Calculated properties

crystal & space group & system & method & calculated bandgap [eV] & observed \\
\hline
K2PbSnSb2 & P3m1 & on the lattice of K2PbSnAs2 & hybrid DFT (HSE06) & 0.81 & - \\
Ga3InP3Sb & Amm2 & - & DFT (r2SCAN) & 0.70 & - \\
VWP2 & Pmc21 & - & DFT (r2SCAN) & 0.00 & - \\
Rb2AgNbO4 & I-42m & - & DFT (LDA) & 1.55 & - \\
weberite-type La3TaO7 & Cmcm & +1% uniaxial strain along [100] & rev-vdW-DF2 & 3.53 & unstrained La3TaO7 (orthorhombic weberite, Cmcm): band gap 4.6 eV \\
GaAuBi2 & R3m & - & vdW-DF & 0.00 & - \\
Ga3Al2AsSb4 & Imm2 & +0.75% uniaxial strain along [010] & optB88-vdW & 0.25 & - \\
TiAs & P-6m2 & -3% biaxial strain in the (0001) plane & HSE12s & 0.00 & unstrained TiAs (P63/mmc): band gap 0 eV (metallic, no gap) \\
ScB2C2 & I4/mcm & - & rev-vdW-DF2 & 0.00 & - \\
molybdenum diphosphide (MoP2) & C2/m & +1.5% biaxial strain in the (001) plane & hybrid DFT (HSE06) & 0.00 & unstrained MoP2 (orthorhombic Cmc21): band gap 0 eV (metallic, no gap) \\
Pb6SSe5 & C2/m & -0.5% biaxial strain in the (100) plane & hybrid DFT (HSE06) & 0.72 & - \\
Hg2Al & Cmmm & - & hybrid DFT (HSE06) & 0.00 & - \\
Y4CuZn & P4/mmm & - & DFT (LDA) & 0.00 & - \\
La2OS2 & Ibam & - & TM & 0.94 & - \\
Ag2B2TeSe3 & C2 & - & hybrid DFT (HSE06) & 2.18 & - \\
Mg2Hf2AsP3 & Pm & at 1.5 GPa & MN12-L & 0.00 & - \\
MgPbZnSe3 & P3m1 & on the lattice of MgHgZnSe3 & hybrid DFT (HSE06) & 1.60 & - \\
Ga7Sb5As2 & R3m & at 1 GPa & r²SCAN+D3(BJ)+SOC & 0.00 & - \\
Ta2TiSi3C6 & P3m1 & +1.2% shear strain between [0001] and [11-20] & HISS & 0.00 & - \\
MgCd4ZnSe6 & P3m1 & - & N12-SX & 1.85 & - \\
MgCd3SSe3 & R3m & +2% biaxial strain in the (0001) plane, other dimensions held & hybrid DFT (HSE06) & 1.77 & - \\
AlGaSnI6 & R3 & +0.5% uniaxial strain along [1-100] & r²SCAN50 & 4.94 & - \\
BaNaN & I4mm & - & AM05 & 0.17 & - \\
MgHgTe2 & Pmn21 & at 1 GPa & hybrid DFT (HSE06) & 1.39 & - \\